Calculations on CsNO3 (space group P31) with BEEF-vdW yield a lattice constant a of 11.329 Å and a lattice constant c of 8.021 Å. Measurements on it find a = 10.95, c = 7.8 Å (diffraction).

Calculations on wittichenite BiCu₃S₃ with PBEsol (remark: it relaxed far from the starting structure; without LO-TO splitting) yield a highest zone-center phonon frequency of 355 cm-1. In the lab, BiCu3S3 (P212121) shows a highest zone-centre phonon of 331 cm⁻¹ (film, Raman).

With BLYP, we obtain for spinel cadmium chromite a highest phonon at Γ with LO-TO splitting of 631 cm⁻¹.

With B3LYP, we obtain for rutile manganese(II) fluoride (space group P4₂/mnm) an elastic constant C33 of 163 GPa, an elastic constant C44 of 29.6 GPa and an elastic constant C66 of 67.9 GPa. Measurements on it find a C33 of 162.8 GPa (rutile, single crystal, ultrasonic light diffraction), a C44 of 31.85 GPa (rutile, single crystal, 300 K, ultrasonic velocity) and a C66 of 67.7 GPa (rutile, single crystal, ultrasonic light diffraction).

With LDA, we obtain for pyrochlore lanthanum hafnate a lattice constant a of 10.621 Å. When it is measured, a = 10.78 Å (pyrochlore).

Calculations on Cs2TeI6 (space group Fm-3m) with r2SCANh yield a volume of 46 Å³/atom.

Calculations on body-centered orthorhombic beryllium hydride with vdW-DF-cx, Reuss's bound, as under hydrostatic pressure yield a bulk modulus of 25 GPa.

With LDA, we obtain for NiWO4 (space group P2/c) a volume of 10 Å³/atom. Experiment gives NiWO4 (P2/c) a volume of 10.65 Å³/atom (diffraction).

With BEEF-vdW, we obtain for Cs2AgSbCl6 double perovskite (space group Fm-3m) a volume of 33 Å³/atom. Experimentally, it has a volume of 30.32 Å³/atom (213 K, diffraction).

Calculations on orthorhombic perovskite strontium zirconate (space group Pnma) with r2SCAN+rVV10 yield a formation energy of -3.7 eV/atom. Experimentally, it has a formation enthalpy of -422.6 kcal/mol (298 K).

With revTPSS, we obtain for Bi2Fe4O9 (space group Pbam) a spin moment of Fe of 3.64 μB and a spin moment of O of 0.18 μB. Measurements on it find an ordered moment of 3.52 μB (single crystal, for Fe, 15 K, single-crystal neutron diffraction).

Calculations on hcp Co (space group P63/mmc) with r2SCAN+rVV10 yield a spin moment of Co of 1.88 μB. Experiment gives it an ordered moment of 1.71 μB (powder, for Co).

Calculations on green phase BaCuO₅Tm₂ with PBE+D3 yield an electronic permittivity of 6.47.

Calculations on inverse spinel cobalt gallate (space group Imma) (structure from r2SCAN with a Hubbard U correction) with HISS yield a calculated least direct gap of 3.82 eV.

With r2SCAN-L, we obtain for titanium aluminum carbide 312 (space group P6₃/mmc) a formation energy of -0.8 eV/atom.

Calculations on wolframite-type manganese tungstate with LAK yield an elastic constant C33 of 267 GPa, an elastic constant C44 of 59.9 GPa and an elastic constant C66 of 29.1 GPa.